Computed values

Within HISS, CaLa2SiN (P4/mmm) is found to have a minimum optical phonon frequency ω_min at the Γ point (imaginary modes negative) of 80.60 cm⁻¹.

Within PBEsol, Ag3PS4 (I-42m) (remark: doubtful) is found to have a directionally averaged hole effective mass (harmonic mean) of 0.702 mₑ.

CaAuNiGe₂ (I-4m2) was studied in HSE06, where its minimum optical phonon frequency ω_min at the Γ point (imaginary modes negative) equals 27.26 cm⁻¹.

HfMoSi₂C₄ (P3m1) (-2% isotropic strain within the (0001) plane) was studied in rev-vdW-DF2 (remark: doubtful: the average over energy may be far from the value at the Fermi level itself, and can even change the other way), where its density of states N(E) averaged over approximately EF ± 0.2 eV equals 0.433 states/eV per atom.

Cs₂NaNbSe₄ (I-42m) was studied in PBEsol, where its static relative permittivity equals 8.

When CuCNS (Pbca) is measured, the volume is 16.53 Å³/atom (diffraction). beta-CuCNS (P6₃mc) was studied in LDA, where its volume per atom equals 16 A^3/atom.

PtAg₂CuAl₄ (P3m1) was studied in HSE06, where its enthalpy of formation equals -0.4 eV/atom.

Sc4SnN2S (P-6m2) was studied in HSE06, where its theoretical bandgap energy equals 0.0 eV.

Within r²SCAN, ordered Sc₀.₅In₀.₅N (P4/nmm) (remark: without LO-TO splitting) is found to have a highest optical phonon frequency at Γ of 604 cm⁻¹.

Within r2SCAN0, Al₃P₂As (C222) is found to have a theoretical bandgap energy of 2.9 eV.

Within LDA, LiCo2P2 (I4/mmm) is found to have a density of states N(E) averaged over approximately EF ± 0.2 eV of 0.539 states/eV per atom.

Within r²SCAN, Al₃PAs₂ (Imm2) (P = 2 GPa) is found to have a minimum optical phonon frequency ω_min at the Γ point (imaginary modes negative) of 101.6 cm⁻¹, a Tr(κL)/3 at room temperature of 59.10 W/m-K and an isotropic average of the lattice thermal conductivity tensor at room temperature in the absence of isotopic disorder of 59.10 W/m-K.

Within HSE06, CuAg₈ (I4/mmm) is found to have a volume per atom of 17 A^3/atom.

Within PBEsol, NbW₂Mo (F-43m) is found to have a volume per atom of 16 A^3/atom.

cristobalite-type PNO (I2₁2₁2₁) (+0.8% strain applied along the [100] axis) was studied in PBEsol (remark: without LO-TO splitting), where its highest optical phonon frequency at Γ equals 1255 cm⁻¹.

Within r2SCAN+SOC, Zr₂S (P-3m1) is found to have an enthalpy of formation of -1.3 eV/atom.

Within HSE06, Zr₃Mo (Immm) is found to have an enthalpy of formation of 0.0 eV/atom.

Within rigid-ion Morse (force field), ordered Ba₀.₅Sr₀.₅TiO₃ (Fm-3m) (remark: doubtful: the cell and its end members may not have kept one structure) is found to have an energy of mixing ΔE_mix (reference states: SrTiO₃ and BaTiO₃, both in space group R-3c) of 5.880 meV per atom.

Sn₂HfGeAs₄ (Cm) was studied in HSE06, where its mean radius of the first coordination shell around the arsenic site equals 2.608 Å.

Experimentally, unstrained Cu3PS4 (Pmn21) has a volume of 17.52 Å³/atom (diffraction). enargite-type copper(I) tetrathiophosphate (+1.6% isotropic strain within the (001) plane) was studied in PBEsol, where its volume per atom equals 17 A^3/atom.

Al₅Bi₃Se₃ (Pmm2) was studied in rSCAN (remark: doubtful: it includes the strain energy of another functional's geometry), where its enthalpy of formation equals -0.4 eV/atom.

RbAuS (Cmcm) was studied in r2SCAN+D4, where its theoretical direct band gap equals 2.538 eV.

SrScInSnO₆ (R3) was studied in SOGGA (remark: doubtful), where its directionally averaged hole effective mass (harmonic mean) equals 3.710 mₑ.

LiYS₂ (P4/mmm) was studied in HSE06, where its enthalpy of formation equals -2.0 eV/atom.

Within evGW0@PBEsol, MgCd₂SeTe₂ (Cm) (P = 2 GPa) is found to have a theoretical bandgap energy of 2.1 eV.

Y₄Zr₄PbSb₃ (I4mm) was studied in PET-MAD-S 1.6 (machine-learned potential), where its polycrystalline shear modulus in the Voigt-Reuss-Hill approximation equals 34.57 GPa, its modulus of elasticity (Hill average) equals 88.78 GPa, its largest normal-mode wavenumber at the simulation cell's Brillouin-zone center equals 214.7 cm⁻¹, its energy of mixing ΔE_mix (reference states: YZrPb and YZrSb, both in space group P4/nmm) equals 5.298 meV per atom, its VRH Poisson's ratio equals 0.284 and its longitudinal sound velocity vl (polycrystalline) equals 4.080 km s⁻¹.

Experimentally, RbI (Fm-3m) has a highest zone-centre phonon of 76 cm⁻¹ (film, far-infrared transmission). rubidium iodide (F-43m) was studied in PBEsol (remark: without LO-TO splitting), where its highest optical phonon frequency at Γ equals 77 cm⁻¹.

Within r2SCAN+SOC, Rb₂LiIrBr₆ (P-3m1) (-1.2% isotropic strain within the (11-20) plane) is found to have a volume per atom of 30 A^3/atom.

Nb4ZnAlN2 (P-6m2) was studied in HSE06, where its density of states N(E) averaged over approximately EF ± 0.2 eV equals 0.328 states/eV per atom.

Within r²SCAN, TiIrAl₄ (Cmmm) is found to have a mass density of 5.248 g/cm³, an average nearest-neighbor distance of 2.617 Å, an a of 5.409 Å, a b lattice parameter of 9.143 Å, a lattice parameter c of 4.454 Å and a mean bond length between the Ir site and its 10 nearest neighbours of 2.640 Å.

Pd5SnSe2 (I4/mmm) (-3% biaxial strain in the (001) plane) was studied in r2SCAN+D3(BJ), where its volume per atom equals 17 A^3/atom.

Within PBEsol, ZnNi (R-3m) is found to have a density of states N(E) averaged over approximately EF ± 0.2 eV of 0.711 states/eV per atom, a Drude ħω_p (rms average over x, y and z) of 4.680 eV, an in-plane Drude plasma frequency of 3.921 eV, an ωp ∥ c of 5.912 eV, an orientation-averaged ρλ product of 9.076 10⁻¹⁶ Ω m² and a bulk resistivity × MFP, basal plane of 12.31 10⁻¹⁶ Ω m².